Compound	Space group	Case	Method	Remark	Calculated Eg [eV]	experimental value
Pt7In	Fm-3m	-	MS1	-	0.00	-
Hf5Mn4Fe	P4/mmm	-	HISS	doubtful: it relaxed to a cell whose proportions differ from the given one's by over 8%	0.00	-
SrPdFeBi2	F222	-	DFT-r2SCAN	-	0.00	-
Hf6CuGa2	P-62m	-	DFT-HSE06	-	0.00	-
NiVO4	C2/m	+3% strain applied along the [010] axis	DFT (LDA)	-	0.00	-
NaCdF3	R3c	at the lattice parameters of NaHgF3	BLYP+U	-	3.34	-
Ir3PdNi4	Pmm2	at the lattice parameters of Co3PdNi4	DFT-HSE06	-	0.00	-
Li2RhGa	F-43m	-1.2% (001) biaxial strain	DFT (LDA)	-	0.00	-
Sn2Ge6Se6TeS	Imm2	-	r²SCAN0	-	1.21	-
CsRbOsCl4Br2	I-4m2	-	HSEsol	doubtful: the run may have ended in a false, metastable or unconverged electronic or spin state	0.00	-
D1a WNi4	-	-3% (110) biaxial strain	DFT-r2SCAN	-	0.00	-
CaRuAs	P4/nmm	at the lattice parameters of BaRuAs	rVV10+SOC	-	0.00	-
C18H16N2S4	P-1	-	DD-RSH-CAM	-	2.42	-
Ca4Ti3O10	I4/mmm	-	SCAN0	-	4.51	-
PtSbS	P213	under 2 GPa pressure	DFT-r2SCAN	-	0.00	PtSbS (P213) at ambient pressure: band gap = 0 eV (a metal, no gap)
Sn3GeSi2	I-4m2	-	DFT-HSE06	-	0.85	-